1. SrPbTi2O6 [Fm-3m]: MACE-MPA-0 (machine-learned potential) longitudinal wave speed c$_{L}$ in a polycrystal 6.829 km/s, polycrystalline shear wave velocity 3.858 km/s, Θ$_{D}$ (elastic) 551.6 K
2. rock-salt zirconium mononitride: PET-MAD-S 1.6 (machine-learned potential) longitudinal wave speed c$_{L}$ in a polycrystal 7.330 km/s, polycrystalline shear wave velocity 4.289 km/s, Θ$_{D}$ (elastic) 615.6 K [observed: Debye temperature = 515 K (calorimetric)]
3. Al8P3As5 [Pm]: DFT-PBEsol longitudinal wave speed c$_{L}$ in a polycrystal 6.420 km/s, polycrystalline shear wave velocity 3.592 km/s, Θ$_{D}$ (elastic) 425.1 K
4. PaN (protactinium mononitride) [P6$_{3}$mc]: DFT-PBEsol longitudinal wave speed c$_{L}$ in a polycrystal 4.170 km/s, polycrystalline shear wave velocity 1.935 km/s, Θ$_{D}$ (elastic) 248.5 K
5. B$_{3}$P$_{2}$As [Imm2]: GFN1-xTB (tight binding) longitudinal wave speed c$_{L}$ in a polycrystal 9.398 km/s, polycrystalline shear wave velocity 5.910 km/s, Θ$_{D}$ (elastic) 838.4 K
6. Al3PAs2 [Cc]: PET-OMat-S (machine-learned potential) longitudinal wave speed c$_{L}$ in a polycrystal 6.298 km/s, polycrystalline shear wave velocity 3.599 km/s, Θ$_{D}$ (elastic) 421.1 K
7. LaAg [Pm$\bar{3}$m]: PET-OMat-S (machine-learned potential) longitudinal wave speed c$_{L}$ in a polycrystal 3.178 km/s, polycrystalline shear wave velocity 1.619 km/s, Θ$_{D}$ (elastic) 177.5 K [observed: Debye temperature = 125 K (cubic, calorimetric)]
8. ErNi4Ag [F-43m]: MACE-MPA-0 (machine-learned potential) longitudinal wave speed c$_{L}$ in a polycrystal 4.790 km/s, polycrystalline shear wave velocity 2.531 km/s, Θ$_{D}$ (elastic) 349.4 K
9. NaCl-type lithium iodide: MACE-MPA-0 (machine-learned potential) longitudinal wave speed c$_{L}$ in a polycrystal 2.979 km/s, polycrystalline shear wave velocity 1.740 km/s, Θ$_{D}$ (elastic) 189.8 K [observed: longitudinal speed of sound = 2.846 km/s (isotropic speed), transverse speed of sound = 1.608 km/s (isotropic speed), Debye temperature = 176 K (from elastic constants)]
10. cubic cesium tin tribromide [Pm$\bar{3}$m]: CHGNet 0.3.0 (machine-learned potential) longitudinal wave speed c$_{L}$ in a polycrystal 2.266 km/s, polycrystalline shear wave velocity 0.607 km/s, Θ$_{D}$ (elastic) 59.55 K
11. YIn$_{3}$N$_{4}$ [Pm$\bar{3}$m]: PET-OMAD-S (machine-learned potential) longitudinal wave speed c$_{L}$ in a polycrystal 6.143 km/s, polycrystalline shear wave velocity 3.597 km/s, Θ$_{D}$ (elastic) 503.5 K
12. Al2NP [Pmc21]: DFT-PBE longitudinal wave speed c$_{L}$ in a polycrystal 8.755 km/s, polycrystalline shear wave velocity 4.909 km/s, Θ$_{D}$ (elastic) 659.5 K